At the DFT-PBEsol level, Ir substituting for Ti in BaTiO3 (Amm2) (1 in 6) shows a total magnetic moment per cell of 1 μB and a largest local magnetic moment (spin contribution) of 0.446 μB.
At the DFT-PBEsol level, a platinum atom occupying an indium lattice site (Pt_In) in tetragonal CdIn2O4 (I41/amd) (1 of 8 replaced) shows a theoretical widest band gap in the vicinity of the Fermi level of 0.421 eV and a theoretical E_LUMO − E_HOMO of 0.000 eV.
At the DFT-PBEsol level, the (110) surface of CrMn2Si (Fm-3m) (5.9 Å film) (remark: doubtful) shows a N(E) within ~0.2 eV of EF of 0.848 states/eV per atom, a spin polarisation near the Fermi level of -27.51 % and a largest local magnetic moment (spin contribution) of 1.728 μB.
At the SevenNet-l3i5 (machine-learned potential) level, tetragonal WFe2Ni (I-4m2) shows a heat of formation of -0.06 eV atom⁻¹.
At the hybrid DFT (HSE06) level, monoclinic LaAl3O6 (C2/c) shows a theoretical band gap of 5.74 eV.
According to MACE-MPA-0 (machine-learned potential), B1 LaN has a V/N of 18.6 A^3/atom. In the lab, it shows a volume of 18.62 Å³/atom (diffraction).
According to rMS-RPBEl, the orthorhombic InGa2Sb3 (110) surface (Cmc21) (13.0 Å thick) has an ionization energy of 4.47 eV.
At the BEEF-vdW level, the tetragonal CoNi2 (001) surface (I41/amd) (5.2 Å thick) (remark: doubtful) shows a spin polarisation near the Fermi level of -79.42 %.
According to hybrid DFT (HSE06), the orthorhombic CaRh2B2 (010) surface (Fddd) (9.2 Å thick) has a theoretical band gap of 0.00 eV.
At the DFT (r2SCAN) level, monoclinic TlNbOBr4 (C2) shows a theoretical band gap of 1.31 eV.
At the PBEsol+DMFT level, monoclinic Ti5VPb2O (Cm) shows a largest lasting magnetic moment of any d shell in the paramagnetic regime of 0.468 μB, a largest instantaneous d-shell moment m_inst of 1.950 μB and a quasi-particle mass in units of the bare band mass of 1.410.
At the DFT-PBEsol level, In3Ga2P4Sb (R3m) shows a V/N of 24.9 A^3/atom.